Calculated properties

formula, space group, system, functional, remark, top optical phonon [cm⁻¹], measured
calcium hexafluoroplumbate, "Fm-3m, cubic", at 4 GPa, PBEsol, without LO-TO splitting, 615, -
CsInW2O8, "P-3m1, trigonal", -, r2SCAN, without LO-TO splitting, 1018, -
MgCd2HgSe4, "I-42m, tetragonal", -, HSE06, without LO-TO splitting, 278, -
Na2CsNbO4, "I-42m, tetragonal", -, HISS, without LO-TO splitting, 854, -
VTiCN, R3m, at 7.5 GPa, PET-OMat-S (machine-learned potential), without LO-TO splitting, 715, -
SrMgPd2Zn2, "P-3m1, trigonal", -, HSE06, without LO-TO splitting, 238, -
PdIn2F6, Fm-3m, -, PBEsol, without LO-TO splitting, 582, -
Pb2HgZnS4, "P3m1, trigonal", on the lattice of Cd2HgZnS4, MACE-MPA-0 (machine-learned potential), without LO-TO splitting, 345, -
MgHfPtZn, "F-43m, cubic", -1.5% biaxial strain in the (001) plane, HSE06, without LO-TO splitting, 279, -
InGaTe2, "P3m1, trigonal", -2.4% biaxial strain in the (0001) plane, r2SCAN+D3(BJ), without LO-TO splitting, 255, -
C2INO, "P-1, triclinic", -, rVV10, without LO-TO splitting, 2191, -
InAl3P2SbAs, "Amm2, orthorhombic", at 6 GPa, rVV10, without LO-TO splitting, 419, -
Cd2Ge2AsP3, "C2, monoclinic", -2% uniaxial strain along [100], r2SCAN, without LO-TO splitting, 383, -
MgTi2W, "P4/mmm, tetragonal", -, HISS, without LO-TO splitting, 315, -
Zn2N, Pnnm, -, PET-OMat-S (machine-learned potential), without LO-TO splitting, 358, -
ZnTiIrGa, "F-43m, cubic", -, MACE-MPA-0 (machine-learned potential), without LO-TO splitting, 225, -
Al3AsSb2, "Pmm2, orthorhombic", -, PBEsol, without LO-TO splitting, 350, -
bismuth diselenide, "P-1, triclinic", -, rVV10, without LO-TO splitting, 226, -
Zr2Hf2CoIrSi4, "C222, orthorhombic", -, r2SCAN, without LO-TO splitting, 520, -
wurtzite GaAs, P63mc, +4.5% shear strain between [0001] and [11-20], PBEsol, without LO-TO splitting, 264, "GaAs (P63mc): highest zone-centre phonon 267 cm⁻¹ (nanostructure, Raman scattering at room temperature)"
HP-bismuth oxide, -, -, PBEsol, without LO-TO splitting, 539, -
TiRu3, "P63/mmc, hexagonal", -, MACE-MPA-0 (machine-learned potential), without LO-TO splitting, 180, -
Rb4AuCl3, "Cmmm, orthorhombic", -, MACE-MPA-0 (machine-learned potential), without LO-TO splitting, 125, -
SiBiSe3, "P-31m, trigonal", on the lattice of SiBiTe3, rVV10, without LO-TO splitting, 509, -